First-principles data

1. FeBrCl2 in C2/m: r²SCAN+U+rVV10 max. atomic moment 4.02 μ_B, magnetisation μ0M 0.00 T, energy advantage of parallel spin alignment over the best alternative arrangement -7 meV per magnetic atom
2. barium hexafluoroiridate(IV) in R3̄m: DFT-PBE max. atomic moment 0.49 μ_B, magnetisation μ0M 0.09 T, modulus of the electron spin polarization P(EF) 100 %, energy advantage of parallel spin alignment over the best alternative arrangement 1 meV per magnetic atom
3. Fe2NBr3 in C2/m: r²SCAN+U+rVV10 max. atomic moment 3.48 μ_B, magnetisation μ0M 0.00 T, energy advantage of parallel spin alignment over the best alternative arrangement -495.4 meV per magnetic atom
4. Sr₂GaOsO₆ in P4/mmm: DFT-r2SCAN max. atomic moment 1.17 μ_B, magnetisation μ0M 0.00 T, energy advantage of parallel spin alignment over the best alternative arrangement -234 meV per magnetic atom
5. HgFeF₆ in P1̄: r²SCAN+U+rVV10 max. atomic moment 3.31 μ_B, magnetisation μ0M 0.00 T, energy advantage of parallel spin alignment over the best alternative arrangement -2 meV per magnetic atom
6. TiMoPd₆ in P6₃/mmc: DFT-r2SCAN (remark: the magnetic order is undecided) max. atomic moment 0.76 μ_B, magnetisation μ0M 0.00 T, modulus of the electron spin polarization P(EF) 0.0 %, energy advantage of parallel spin alignment over the best alternative arrangement -2.7 meV per magnetic atom
7. Mn₅Fe₂S₈ in Amm2: DFT-r2SCAN max. atomic moment 4.16 μ_B, magnetisation μ0M 0.18 T, energy advantage of parallel spin alignment over the best alternative arrangement -353 meV per magnetic atom
8. NaNi₂F₆ in Pmn2₁: r²SCAN+U max. atomic moment 1.45 μ_B, magnetisation μ0M 0.33 T, modulus of the electron spin polarization P(EF) 100 %
9. BaRu₂O₅F₂ in C2: r²SCAN+rVV10 max. atomic moment 0.35 μ_B, magnetisation μ0M 0.00 T, energy advantage of parallel spin alignment over the best alternative arrangement -27 meV per magnetic atom
10. iron(III) iodate in P6₃: DFT-r2SCAN max. atomic moment 3.92 μ_B, magnetisation μ0M 0.00 T, energy advantage of parallel spin alignment over the best alternative arrangement -11 meV per magnetic atom [experiment: ordered moment = 4.08 μB (for Fe, 1.6 K, neutron powder diffraction)]
11. manganese(II) oxide in Pmmn: r²SCAN+U max. atomic moment 4.26 μ_B, magnetisation μ0M 0.00 T, energy advantage of parallel spin alignment over the best alternative arrangement -62 meV per magnetic atom [experiment: MnO (Fm-3m): ordered moment = 4.58 μB (for Mn)]
12. Ce₂O₂(CN₂) in P3̄m1: DFT-r2SCAN max. atomic moment 0.91 μ_B, magnetisation μ0M 0.00 T, energy advantage of parallel spin alignment over the best alternative arrangement -3 meV per magnetic atom
13. Li3Co5O8 in R-3m: r²SCAN+U max. atomic moment 2.33 μ_B, magnetisation μ0M 0.00 T, energy advantage of parallel spin alignment over the best alternative arrangement -117 meV per magnetic atom
14. Mn₂In₄O₉ in Cm: r²SCAN+U max. atomic moment 3.25 μ_B, magnetisation μ0M 0.00 T, energy advantage of parallel spin alignment over the best alternative arrangement -52.3 meV per magnetic atom
15. FeRu in Pm-3m: DFT-r2SCAN max. atomic moment 3.16 μ_B, magnetisation μ0M 0.00 T, modulus of the electron spin polarization P(EF) 0.0 %
16. CrH₃TeO₆ in R3: DFT-r2SCAN max. atomic moment 2.39 μ_B, magnetisation μ0M 0.36 T, energy advantage of parallel spin alignment over the best alternative arrangement 0.0 meV per magnetic atom
17. Rb₂TcOF₄ in Immm: DFT-r2SCAN max. atomic moment 1.18 μ_B, magnetisation μ0M 0.00 T
18. SrCoN in P4₂/mmc: DFT-r2SCAN max. atomic moment 1.44 μ_B, magnetisation μ0M 0.00 T, modulus of the electron spin polarization P(EF) 0.0 %, energy advantage of parallel spin alignment over the best alternative arrangement -303.1 meV per magnetic atom
19. EuBeSiO₄ in P6₃: DFT-r2SCAN (remark: the magnetic order is undecided) max. atomic moment 6.80 μ_B, magnetisation μ0M 0.97 T, energy advantage of parallel spin alignment over the best alternative arrangement 1 meV per magnetic atom
20. FeCo₂Ir₂ in P6₃/mmc: DFT-r2SCAN max. atomic moment 2.96 μ_B, magnetisation μ0M 0.22 T, modulus of the electron spin polarization P(EF) 26 %, energy advantage of parallel spin alignment over the best alternative arrangement -67 meV per magnetic atom
21. RbMg₃Co₂In₆ in P6/mmm: DFT-r2SCAN max. atomic moment 1.10 μ_B, magnetisation μ0M 0.00 T, modulus of the electron spin polarization P(EF) 0.0 %, energy advantage of parallel spin alignment over the best alternative arrangement -10 meV per magnetic atom
22. YMnFe₄S₄ in P2/m: DFT-r2SCAN max. atomic moment 4.21 μ_B, magnetisation μ0M 1.17 T, modulus of the electron spin polarization P(EF) 98 %, energy advantage of parallel spin alignment over the best alternative arrangement 31 meV per magnetic atom
23. Mo₃S₄ in P6₃/m: DFT-r2SCAN max. atomic moment 0.31 μ_B, magnetisation μ0M 0.10 T, modulus of the electron spin polarization P(EF) 48 %, energy advantage of parallel spin alignment over the best alternative arrangement 8 meV per magnetic atom
24. CsPdF₃ in Pm3̄m: DFT-HSE06 max. atomic moment 1.40 μ_B, magnetisation μ0M 0.00 T